At the HSE06 level, the (100) face of monoclinic PbSnO3 (lead metastannate) (C2/m) (18.8 Å thick layer) shows a calculated energy band gap of 3.1 eV. As measured, bulk PbSnO3 (Fd-3m) has a band gap of 2.8 eV (powder, UV-vis diffuse reflectance).

According to HSE06, Cd3ZnSSe3 (Amm2) has a calculated max. energy gap near E_F of 1.737 eV and a calculated energy gap between occupied and unoccupied states of 1.737 eV.

According to LDA+SOC, orthorhombic UReB4(010) surface (Cmmm) (9.3 Å thick layer) has an electronic density of states near the Fermi level (within about 0.2 eV) of 0.835 states/eV per atom.

According to mBEEF, Nb substituting for Zr in MgZrF6 (Fm-3m) (1 in 4) has a net spin magnetisation per cell of 0.999 μ_B and a largest local magnetic moment (spin contribution) of 0.848 μ_B.

According to r2SCAN, a neutral vacancy on the palladium sublattice (site 1 of 3) in tetragonal Ca2MgPd4Sb3 (P-4m2) (30-atom host supercell) has an average nearest-neighbor outward relaxation at the defect site of -0.113 angstrom and a maximum atomic displacement in the host lattice of 0.115 angstrom.

According to TM, a neutral silicon-on-vanadium antisite defect in hexagonal V2CSi (P63/mmc) (32-atom host supercell) has an electronic density of states near the Fermi level (within about 0.4 eV) of 0.594 states/eV per atom.

At the BEEF-vdW level, hexagonal MgAg3(0001) surface (P63/mmc) (7.1 Å thick layer) shows a WF of 4.4 eV.

At the LDA level, Mn substituting for Ga in Ga2S2Te (I41md) (1 in 12) shows a net spin magnetisation per cell of 4 μ_B and a largest local magnetic moment (spin contribution) of 4.039 μ_B.